{"formula": "Ti2SnO6", "sg": "Pbcn, #60", "xc": "HSE06, on the structure from r2SCAN, of the electrons alone, at long wavelengths", "HSE06 birefringence": 0.093, "n (HSE06)": 2.277}
{"formula": "zinc-blende SnSi", "xc": "HSE06, on the structure from r2SCAN+rVV10, of the electrons alone, at long wavelengths", "HSE06 birefringence": 0.000, "n (HSE06)": 3.695}
{"formula": "2H-MoTe2", "sg": "P63/mmc", "xc": "HSE06, on the structure from r2SCAN+D4, of the electrons alone, at long wavelengths", "HSE06 birefringence": 1.420, "n (HSE06)": 3.835, "observed": "size of the birefringence 1.54 (roughly, negative, for light of 1,550 nm, by spectroscopic ellipsometry, on exfoliated multilayer flakes), refractive index 3.3 (2H, at 1550 nm, along c, spectroscopic ellipsometry)"}
{"formula": "YTa2O5N", "sg": "P21, #4", "xc": "HSE06, on the structure from r2SCAN, of the electrons alone, at long wavelengths", "HSE06 birefringence": 0.023, "n (HSE06)": 2.228}
{"formula": "SnS", "sg": "P213, #198", "xc": "HSE06, on the structure from r2SCAN+rVV10, of the electrons alone, at long wavelengths", "HSE06 birefringence": 0.000, "n (HSE06)": 3.016, "observed": "SnS (orthorhombic): refractive index 3.6 (single crystal, infrared, extrapolated to zero wavelength, excluding lattice and free-carrier parts, infrared reflection)"}
{"formula": "Ca2Ti3O8", "sg": "C2/m, #12", "xc": "HSE06, on the structure from r2SCAN, of the electrons alone, at long wavelengths", "HSE06 birefringence": 0.275, "n (HSE06)": 2.017}
{"formula": "GdAu3O6", "sg": "P63mc, #186", "xc": "HSE06, on the structure from r2SCAN, of the electrons alone, at long wavelengths", "HSE06 birefringence": 0.583, "n (HSE06)": 2.308}
{"formula": "BiNbO4", "sg": "P2/c, #13", "xc": "HSE06, on the structure from r2SCAN+rVV10, of the electrons alone, at long wavelengths", "HSE06 birefringence": 0.262, "n (HSE06)": 2.424}
{"formula": "Li3Ti4Ni4In3Sn", "sg": "R3m, #160", "xc": "HSE06, on the structure from r2SCAN+rVV10, of the electrons alone, at long wavelengths", "HSE06 birefringence": 0.020, "n (HSE06)": 4.824}
{"formula": "MnNbTe", "sg": "F-43m, #216", "xc": "HSE06, on the structure from r2SCAN+rVV10, of the electrons alone, at long wavelengths", "HSE06 birefringence": 0.000, "n (HSE06)": 4.828}
{"formula": "MgIrSbS3", "sg": "P21", "xc": "HSE06, on the structure from r2SCAN+rVV10, of the electrons alone, at long wavelengths", "HSE06 birefringence": 0.120, "n (HSE06)": 3.181}
{"formula": "SnS2", "sg": "R-3m, #166", "xc": "HSE06, on the structure from r2SCAN+rVV10, of the electrons alone, at long wavelengths", "HSE06 birefringence": 0.491, "n (HSE06)": 2.536, "observed": "SnS2 (CdI2 type, P-3m1): size of the birefringence 0.69 (single crystal, at 690 nm); SnS2 (P-3m1): refractive index 2.16 (at 589 nm, least principal value)"}
{"formula": "ilmenite-type LiNbO3", "sg": "R-3, #148", "xc": "HSE06, on the structure from r2SCAN, of the electrons alone, at long wavelengths", "HSE06 birefringence": 0.353, "n (HSE06)": 1.988, "observed": "LiNbO3 (R3c): size of the birefringence 0.09 (single crystal, at 589 nm); LiNbO3 (trigonal, R3c): refractive index 2.286 (at 633 nm)"}
{"formula": "Nb2MoO8", "sg": "Cmm2, #35", "xc": "HSE06, on the structure from r2SCAN+rVV10, of the electrons alone, at long wavelengths", "HSE06 birefringence": 0.204, "n (HSE06)": 2.393}
{"formula": "rhombohedral GeSe", "sg": "R3m", "xc": "HSE06, on the structure from r2SCAN+rVV10, of the electrons alone, at long wavelengths", "HSE06 birefringence": 0.249, "n (HSE06)": 4.683, "observed": "GeSe (Pnma): refractive index 4.25 (at 589 nm)"}